Calculated properties

Crystal	Symmetry	Case	experimental value	Method	Remark	Highest zone-center phonon frequency [cm-1]
TaSi4C5	P3m1, No. 156	-	-	DFT-PBEsol	without LO-TO splitting	865
BaLa2SnO6	R3	on the lattice of SrLa2SnO6	-	DFT-r2SCAN	without LO-TO splitting	620
AuSbTe	C2/c, No. 15	-	highest zone-centre phonon = 159 cm⁻¹ (micro-Raman)	DFT-r2SCAN	without LO-TO splitting	166
Zr3V2Zn	P4/mmm, No. 123	-	-	DFT-r2SCAN	not the ground state; doubtful; without LO-TO splitting	222
CdZn3O4	P-4m2, No. 115	-0.5% uniaxial strain along [001]	-	MACE-MPA-0 (machine-learned potential)	without LO-TO splitting	509
NaAlS2	R-3m, No. 166	on the lattice of AgAlS2	-	r2SCAN+D4	without LO-TO splitting	499
yuanjiangite (AuSn)	-	-	-	vdW-DF3-opt1	without LO-TO splitting	152
CrMn2Ni	Fm-3m	+1.2% biaxial strain in the (001) plane	-	MEAM (force field)	without LO-TO splitting	270
PdSnTe2	R-3m, No. 166	-	-	DFT-PBEsol	without LO-TO splitting	138
MoAu	P2_1/m, No. 11	-	-	DFT-r2SCAN	without LO-TO splitting	265
SrV2O6	C2/m	-	-	DFT-PBEsol	without LO-TO splitting	994
Y2Ga2AlN5	R-3m, No. 166	on the lattice of Y2Sc2AlN5	-	DFT-r2SCAN	without LO-TO splitting	629
Sn7Si9	R3m, No. 160	-	-	DFT-r2SCAN	without LO-TO splitting	463
tetradymite-type Bi2Te2Se	R-3m	-	highest zone-centre phonon = 154.6 cm⁻¹ (ordered tetradymite, quintuple layers Te-Bi-Se-Bi-Te, single crystal, 10 K, Raman scattering)	PET-MAD-S 1.6+D3(BJ) (machine-learned potential)	without LO-TO splitting	150
Ba2SeH2	I4/mmm, No. 139	+1% biaxial strain in the (100) plane, other dimensions held	-	DFT-r2SCAN	without LO-TO splitting	840
Ba3Ti2O7	Fmm2, No. 42	-	-	DFT-r2SCAN	without LO-TO splitting	616
ZrRuPdGa	F-43m	-	-	HISS	without LO-TO splitting	213
Fe3S4	Fd-3m	at 5 GPa	-	DFT-r2SCAN	doubtful: the run may have ended in a false, metastable or unconverged electronic or spin state; without LO-TO splitting	403
Cd2Sn2As2BiSb	C2, No. 5	+2.4% uniaxial strain along [100]	-	DFT (LDA)	without LO-TO splitting	204
W2MoS6	Cm, No. 8	-	-	rVV10	without LO-TO splitting	427
Sr2ScAuO6	Fm-3m, No. 225	-	-	vdW-DF3-opt1	without LO-TO splitting	791
Pd3Nb2O8	P-1	on the lattice of Cu3Nb2O8	-	DFT-r2SCAN	without LO-TO splitting	828
Co2PdPt5	I4/mmm, No. 139	+2.4% uniaxial strain along [001]	-	DFT-r2SCAN	without LO-TO splitting	230
NbCdI4	C2/m, No. 12	-	-	HSE06+D3(BJ)	without LO-TO splitting	226
BaScLiSSe2	Cmcm	-1% biaxial strain in the (100) plane	-	DFT-r2SCAN	without LO-TO splitting	441
La6IrO12	R-3	+2.4% uniaxial strain along [0001], other dimensions held	-	DFT-r2SCAN	without LO-TO splitting	651
CsBaF3	R3c, No. 161	-	-	DFT-PBEsol	without LO-TO splitting	373
Ba2Y2LiAg3	I4mm, No. 107	-1.5% uniaxial strain along [001]	-	DFT-PBEsol	without LO-TO splitting	297
Sc2Ni2Ge	Immm, No. 71	-	-	DFT-PBEsol	without LO-TO splitting	278
GaAl3AsP3	P3m1	-	-	DFT-r2SCAN	without LO-TO splitting	450
Zn5SSe3Te	R3m, No. 160	-	-	SevenNet-l3i5 (machine-learned potential)	without LO-TO splitting	296
AgSnBi	F-43m, No. 216	-	-	PET-OMAD-S (machine-learned potential)	without LO-TO splitting	101